We ran HSE06+D3 on Mg2BrI3 (space group Pm) and found that its shortest distance from Mg to its first shell of neighbours is 2.705 Å and its longest distance from Mg to its first shell of neighbours is 2.911 Å.
We ran HSE on Sc2SbBi (space group P6_3/mmc) (+1.5% biaxial strain in the (0001) plane) (remark: without LO-TO splitting) and found that its highest zone-center phonon is 258 cm-1.
We ran vdW-DF2 on TiS (space group P6_3/mmc) (+3% shear strain between [11-20] and [1-100]) (remark: without LO-TO splitting) and found that its highest zone-center phonon is 304 cm-1.
When Mg2NaAlTe4 (space group I-42m) is calculated with TASK, the computed band gap is 4.1 eV.
We ran GGA-PBEsol on Ir4Ga3Ge (space group P4/mmm) (on the lattice of Co4Ga3Ge) and found that its lowest optical phonon at the zone centre (negative if imaginary) is 88.08 cm⁻¹.
We ran LDA on FeAsSiO (space group P4mm) (remark: not the ground state) and found that its magnetic moment is 0.0 μB/atom.
We ran GGA-PBEsol on Cr2InB (space group P6_3/mmc) (on the lattice of Cr2AlB) and found that its density of states within about 0.2 eV of the Fermi level is 0.903 states/eV per atom, its spin polarisation near the Fermi level is -0.51 % and its largest spin moment on one atom is 0.097 μB.
We ran r2SCAN+rVV10 on PdGeS4 (space group P2/m) (at 2 GPa) and found that its lattice constant a is 5.932 Å, its lattice constant b is 3.425 Å, its lattice constant c is 5.849 Å, its density is 4.551 g/cm³, its mean distance to the nearest neighbour is 2.369 Å and its shortest distance from Pd to its first shell of neighbours is 2.370 Å.
We ran PET-OMAD-S (machine-learned potential) on CsNaS (space group P4_2/mmc) and found that its volume is 35 Å³/atom. When CsNaS (P4/nmm) is measured, the volume is 30.43 Å³/atom (diffraction).
We ran MS2 on Sr2Ir2GaGe (space group P4mm) (remark: doubtful: it includes the strain energy of another functional's geometry) and found that its formation energy is -0.5 eV/atom.
We ran GGA-PBEsol on ordered Ta0.5Nb0.5MoP2 (space group Pmm2) and found that its elastic Debye temperature is 548.6 K.
When Al3PSb2 (space group Imm2) (+4.5% biaxial strain in the (001) plane, other dimensions held) is calculated with WC, the computed band gap is 0.7 eV.